DFT results

crystal, symmetry, case, lab value, method, remark, result
AgPb, #221, -, -, PET-OMat-S (machine-learned potential), -, bulk modulus 47 GPa
Ru2Rh, #15, +2.4% [001] uniaxial strain, -, r²SCAN, -, lattice constant a 8.145 Å; lattice constant b 4.669 Å; lattice constant c 5.198 Å; density 12.30 g/cm³; mean distance to the nearest neighbour 2.634 Å; shortest distance from Ru to its first shell of neighbours 2.634 Å
Be2ZnCdO4, Pm, -1.5% uniaxial strain along [100], -, HSE06@PBE, -, theoretical band gap 2.97 eV
ordered Hf0.5Ti0.5B2, #191, +2.4% [0001] uniaxial strain, -, r²SCAN, -, mean transverse strain -0.375 %
TiTa6, #148, -, -, EAM (force field), without LO-TO splitting, highest zone-center phonon 225 cm-1
ReMoWO9, P3m1, -, -, r²SCAN, -, density of states within about 0.4 eV of the Fermi level 0.141 states/eV per atom
WTiO4, Cmmm, -, -, PBE, -, density 7.379 g/cm³; mean distance to the nearest neighbour 1.992 Å; lattice constant a 6.685 Å; lattice constant b 6.926 Å; lattice constant c 2.875 Å; mean distance from the Ti site to its 6 nearest neighbours 1.997 Å
berlinite-type GaPO4, -, biaxially strained by +2.4% in the (0001) plane, "unstrained GaPO4 (P3121): a = 4.92 Å (powder, X-ray diffraction), density 3570 kg/m³", LDA, -, lattice constant a 4.947 Å; lattice constant c 10.84 Å; density 3.571 g/cm³; mean distance to the nearest neighbour 1.581 Å; shortest distance from Ga to its first shell of neighbours 1.807 Å; longest distance from Ga to its first shell of neighbours 1.817 Å
NaInW2O8, #13, "P2/c-ordered, unlike-pair fraction 0%", -, r²SCAN, -, formation energy -2.26 eV/atom
ordered Ga0.5Al0.5P, #115, biaxially strained by +1.5% in the (001) plane, -, rSCAN, -, "energy relative to the unstrained cell 4.069 meV/atom; mean in-plane stress, positive in tension 2.086 GPa"
GaAl3As3Sb, #160, -, -, LDA, -, bulk modulus 68 GPa
LiNbO3-type ZnSnO3, #161, -, -, PBEsol, -, formation energy -1.61 eV/atom
NbTa2O6, #164, -, -, MACE-MPA-0 (machine-learned potential), doubtful: it relaxed to a cell whose proportions differ from the given one's by over 8%, formation energy -2.52 eV/atom
chalcopyrite CuInSe2, #122, -, volume 24.29 Å³/atom (diffraction), PET-OMAD-S (machine-learned potential), -, volume 24.1 Å³/atom
LaGdCuO4, #63, -, -, PBEsol, -, density 7.560 g/cm³; mean distance to the nearest neighbour 2.139 Å; lattice constant a 5.535 Å; lattice constant b 12.18 Å; lattice constant c 5.523 Å
Pd2InSb, #123, -, -, PBEsol, -, density 10.34 g/cm³; mean distance to the nearest neighbour 2.863 Å; lattice constant a 4.620 Å; lattice constant c 3.381 Å; mean distance from the Pd site to its 12 nearest neighbours 2.997 Å
TiSnNbS6, #156, -, -, PBE+D3(BJ), -, volume 19.6 Å³/atom
CsLaSi4, #47, -, -, PET-OMat-S (machine-learned potential), -, shear modulus (Hill average) 20.55 GPa; Young's modulus (Hill average) 51.43 GPa
WMo3S4Se4, P3m1, +2% biaxial strain in the (0001) plane, -, PBE+D3(BJ), doubtful: the gap is so narrow that the bands may be inverted, hole mass (harmonic mean over directions) 0.766 m_e
In2AlP2As, P3m1, at 6 GPa, -, PBEsol+SOC, -, theoretical smallest direct gap 0.815 eV
Pt3Zn3Sn2, P-6m2, +1.5% biaxial strain in the (0001) plane, -, PET-OMat-S (machine-learned potential), -, volume 17.5 Å³/atom
ZrSe2, -, "ultrathin sheet, uniaxially strained by -2.4% along a shortest lattice vector", -, PBE, -, ionization potential 5.44 eV
GeBi4Te7, #164, at a pressure of 4 GPa, -, rVV10, -, lowest optical phonon at the zone centre (negative if imaginary) 23.65 cm⁻¹
Sc2Ge2Te5, #164, biaxially strained by +0.8% in the (10-10) plane, -, HSE06, -, theoretical smallest direct gap 1.090 eV